DFT results

M06-SX gives BaCdS2O8 (space group R-3) a calculated band-gap energy of 7.1 eV.
HSE06 predicts that monoclinic Br₅CaTi (space group C2/c, monoclinic) has a calculated band-gap energy of 2.8 eV.
optB88-vdW gives monoclinic BiCrSb (space group C2/m, monoclinic) a calculated band-gap energy of 0.0 eV.
HSEsol predicts that Ba4IrSe6 (space group R-3c) has a calculated band-gap energy of 0.0 eV.
r2SCAN gives Ge2Si2C (space group Imm2) (-3.6% biaxial strain in the (100) plane) a calculated band-gap energy of 0.0 eV.
LDA predicts that MgSn3 (space group Pm-3m) has a calculated band-gap energy of 0.0 eV.
PBEsol predicts that trigonal BiIn₂NiPd (space group P3m1, trigonal) (+0.75% (101̄0) biaxial strain) has a calculated band-gap energy of 0.0 eV.
HSE06 gives trigonal HfO₈P₂Sr (space group P3̄m1, trigonal) a calculated band-gap energy of 6.1 eV.
rev-vdW-DF2 gives orthorhombic CoMnSb₃ (space group Cmmm, orthorhombic) a calculated band-gap energy of 0.0 eV.
HSE06 predicts that hexagonal AsGaHRb (space group P6₃mc, hexagonal) (lattice fixed to that of RbAlAsH) has a calculated band-gap energy of 1.8 eV.
LDA predicts that tetragonal PbSe₄Zn₂ (space group I4̄, tetragonal) has a calculated band-gap energy of 0.0 eV.
HSEsol predicts that tetragonal Cd₂OSe (space group P4/nmm, tetragonal) has a calculated band-gap energy of 0.4 eV.
DSH gives triclinic C₁₄H₁₄B₂N₂O₁₂Pt (space group P1̄, triclinic) (under 4.5 GPa pressure) a calculated band-gap energy of 4.6 eV.
r2SCAN+D3(BJ) gives tetragonal Al₅MgSc₄ (space group P4/mmm, tetragonal) (+1.5% (001) biaxial strain) a calculated band-gap energy of 0.0 eV.
WC predicts that CGeZr₂ MAX phase (+2.25% (0001) biaxial strain) has a calculated band-gap energy of 0.0 eV.
SCAN predicts that cubic ordered Al₀.₇₅Ga₀.₂₅N (space group Pm3̄m, cubic) has a calculated band-gap energy of 2.4 eV. Experiment gives Al0.75Ga0.25N (alloy, wurtzite, P63mc) a band gap of 5.25 eV (film, 300 K, deep-UV photoluminescence).
HSE06 gives monoclinic HNaSe (space group P2₁/m, monoclinic) a calculated band-gap energy of 3.5 eV.
LDA predicts that orthorhombic C₄O₄Os (space group Ibam, orthorhombic) has a calculated band-gap energy of 2.2 eV.
HSE06 gives monoclinic BaS₆Ta₂ (space group C2/m, monoclinic) (+1% (100) biaxial strain) a calculated band-gap energy of 2.0 eV.
QSGW gives rhombohedral AlGaLa₂O₆ (space group R3̄, rhombohedral) a calculated band-gap energy of 6.9 eV.
r2SCAN predicts that Ti3MoGa2 (space group Cmmm) has a calculated band-gap energy of 0.0 eV.
r2SCAN predicts that monoclinic BaO₆Sb₂Sr (space group Cm, monoclinic) (lattice fixed to that of BaSrBi₂O₆) has a calculated band-gap energy of 1.3 eV.
DD-RSH-CAM predicts that Al2SSe2 (space group Cc) (+0.5% uniaxial strain along [001]) has a calculated band-gap energy of 4.2 eV.
r2SCAN-L predicts that monoclinic C₁₀H₅F₅Fe (space group P2₁/m, monoclinic) (under 3 GPa pressure) has a calculated band-gap energy of 2.9 eV.